Calculated properties

Task: estimate the r²SCAN+rVV10 result for Ti3CTe3 (P21/m).
Answer: Vzz at the C nucleus -0.74 ×10²¹ V/m² and quadrupole asymmetry parameter for carbon 0.30

Task: estimate the r2SCAN result for CrMn2Si6 (C222).
Answer: electron m* (∥ c) 1.5 m0, effective electron mass in the b direction 2.2 m0 and electron effective mass along [100] 3.1 m0

Task: estimate the r2SCAN result for Ba2GaTaO6 (R-3m).
Answer: mean Ba Bader volume 21.9 Å3, mean Ga Bader volume 7.2 Å3, mean Ta Bader volume 8.8 Å3 and mean O Bader volume 13.1 Å3

Q: What does r²SCAN+U give for BaUMoO6 (C2/c)?
A: The absolute local spin moment on Mo including SOC is 1.01 Bohr magnetons.

Task: estimate the r2SCAN result for Y2Sc2C3 (C2/m).
Answer: plasma energy ħω_p 1.01 eV, rms band velocity at the Fermi level 2.43 ×10⁵ m/s, resistivity–mean free path product (ρλ) 127 ×10⁻¹⁶ Ω m², minimum plasma frequency 0.68 eV, max. plasma freq. 1.32 eV and product of bulk resistivity and mean free path (ρ0λ) along the optimal axis 79.6 ×10⁻¹⁶ Ω m²

Task: estimate the r2SCAN result for SrLaNi2As2 (P-3m1).
Answer: Im ε_inter at ħω = 3 eV 7.6 and Im ε_inter at ħω = 5 eV 6.2

Q: What does r²SCAN shifted to the HSE06 gap give for ZrS2 (P21/m)?
A: The computed absorption onset relative to the band gap is 0.37 eV, the direct absorption edge (α = 10 μm⁻¹) is 2.43 eV, the direct optical absorption coefficient α at λ = 589 nm is 0.14 per μm and the ideal solar cell efficiency η (thickness L = 0.5 μm, direct absorption) is 15.3 %.

Task: estimate the r²SCAN+U result for RbNiFeF6 (P312).
Answer: energy above hull (E_hull) 19 meV/atom and mass density 3.53 g/cm^3

Task: estimate the HSE06 result for Zn4MnSe5 (Cm).
Answer: computed Eg^dir 2.53 eV

Task: estimate the r2SCAN result for Y4ZnS2 (Cmcm).
Answer: plasma energy ħω_p 2.45 eV, rms band velocity at the Fermi level 2.65 ×10⁵ m/s, resistivity–mean free path product (ρλ) 24.1 ×10⁻¹⁶ Ω m², minimum plasma frequency 1.85 eV, max. plasma freq. 3.11 eV and product of bulk resistivity and mean free path (ρ0λ) along the optimal axis 16.7 ×10⁻¹⁶ Ω m²

Task: estimate the r2SCAN result for Ca2Rh4GaSn3 (P-4m2).
Answer: Im ε_inter at ħω = 0.5 eV 90, Im ε_inter at ħω = 0.75 eV 52, Im ε_inter at ħω = 1 eV 34, Im ε_inter at ħω = 1.25 eV 26, Im ε_inter at ħω = 1.5 eV 21 and Im ε_inter at ħω = 2 eV 13

Q: What does r²SCAN+rVV10 give for La6P2Te3S (C2/m)?
A: The stiffness coefficient c44 is 71.4 GPa, the stiffness coefficient c55 is 33.1 GPa, the stiffness coefficient c66 is 26.4 GPa, the stiffness coefficient c15 is 20.6 GPa, the stiffness coefficient c25 is -12.9 GPa and the stiffness coefficient c35 is -10.7 GPa.

Task: estimate the r2SCAN result for Y2Ir4AlSi3 (P-4m2).
Answer: ħω_p (intraband, unscreened) 4.03 eV, lowest unscreened intraband plasma energy over electric-field directions 3.06 eV, lowest plasmon energy 19.42 eV, quasi-static Q_LSPR (−ε1/ε2) at 633 nm 0.01, opaque-surface solar absorptance α_sol 45 % and luminous transmittance T_lum for a 10 nm thin film 30 %

Q: What does r2SCAN give for BaLa5Zn6 (Cmmm)?
A: The Ba 5p orbital occupancy per atom is 5.9, the centre of gravity of the occupied Ba 5p states with respect to the Fermi energy is -13.84 eV, the La 5d orbital occupancy per atom is 2.7, the centre of gravity of the occupied La 5d states with respect to the Fermi energy is -1.57 eV, the La 4f orbital occupancy per atom is 0.2 and the centre of gravity of the occupied La 4f states with respect to the Fermi energy is -0.92 eV.

Task: estimate the r²SCAN+rVV10 result for Ca3Sb2F (Pnma).
Answer: formation enthalpy -1.9 eV/atom

Q: What does r²SCAN+rVV10 give for C6H16N6NiS2 (P-1)?
A: The mean atomic volume is 9 Å^3/atom.
As measured, C6H16N6NiS2 (P-1) has a volume of 9.62 Å³/atom (180 K, diffraction).

Q: What does r2SCAN give for Zr4ZnO2 (Cmcm)?
A: The plasma energy ħω_p is 2.90 eV, the rms band velocity at the Fermi level is 3.55 ×10⁵ m/s, the resistivity–mean free path product (ρλ) is 22.6 ×10⁻¹⁶ Ω m², the minimum plasma frequency is 2.43 eV, the max. plasma freq. is 3.56 eV and the product of bulk resistivity and mean free path (ρ0λ) along the optimal axis is 16.0 ×10⁻¹⁶ Ω m².

Q: What does r²SCAN+U give for K2CuCl2F2 (Cmce)?
A: The net magnetization is 0.083 T.

Task: estimate the r²SCAN+rVV10 result for C10H12ClN3O (P-1).
Answer: density of states effective mass for electrons 6.5 m0, effective density of states in the conduction band at 300 K 4.1e+20 cm⁻³, energy distance from the lowest conduction band to the next 0.31 eV, effective mass of holes 12 m0, DOS effective mass m*_DOS (holes) 11 m0 and effective density of states at the valence band edge at 300 K 9.6e+20 cm⁻³

Task: estimate the r²SCAN+rVV10 result for C15H11BrO2S (P-1).
Answer: average electron effective mass 7.20 m0

Task: estimate the r2SCAN result for zinc (Zn) (C2/m).
Answer: mean Zn Bader volume 14.4 Å3

Task: estimate the HSE06 result for NaMo6Cl13 (P-1).
Answer: computed band gap Eg 3.6 eV

Q: What does r2SCAN give for Na2ReF7 (C2/c)?
A: The formation enthalpy is -2.7 eV/atom.

Q: What does r2SCAN give for barium monofluoride (BaF) (R-3m)?
A: The stiffness coefficient c11 is 47.6 GPa, the stiffness coefficient c12 is 24.6 GPa, the stiffness coefficient c13 is 20.8 GPa, the stiffness coefficient c33 is 56.1 GPa, the stiffness coefficient c44 is 12.6 GPa and the stiffness coefficient c14 is -5.4 GPa.

Task: estimate the r2SCAN result for Hf2ZnN (Cmcm).
Answer: Hf 5d orbital occupancy per atom 3.0, centre of gravity of the occupied Hf 5d states with respect to the Fermi energy -2.95 eV, Zn 3d orbital occupancy per atom 9.9, centre of gravity of the occupied Zn 3d states with respect to the Fermi energy -7.40 eV, N 2p orbital occupancy per atom 4.0 and centre of gravity of the occupied N 2p states with respect to the Fermi energy -5.80 eV

Task: estimate the r²SCAN+U result for Li2Mo(PO4)2 (Cc).
Answer: mean atomic volume 13 Å^3/atom

Q: What does r2SCAN give for Sc3RhAl2 (P4/mmm)?
A: The mean atomic volume is 18 Å^3/atom.

Q: What does r²SCAN + SOC give for bismuth ferrite (BiFeO3) (R-3c)?
A: The magnetocrystalline anisotropy coefficient is -0.80 MJ/m³ and the magneto-crystalline anisotropy energy E_MCA is -0.30 meV per magnetic atom.

Task: estimate the r²SCAN+rVV10 shifted to the HSE06 gap result for Rb2KInBr4 (P2/m).
Answer: direct absorption edge (α = 1 μm⁻¹) 3.96 eV, computed absorption onset relative to the band gap 0.13 eV, direct absorption edge (α = 10 μm⁻¹) 4.44 eV, direct optical absorption coefficient α at λ = 589 nm 0.00 per μm and ideal solar cell efficiency η (thickness L = 0.5 μm, direct absorption) 0.0 %

Task: estimate the HSE06 result for AlCrRhO6 (P42nm).
Answer: computed Eg^dir 0.29 eV

Task: estimate the r2SCAN result for LaIr2AlB (Cmcm).
Answer: density of states at the Fermi level 0.51 per eV per atom

Q: What does r2SCAN give for In2O(AsO4) (P-1)?
A: The compression modulus is 91 GPa.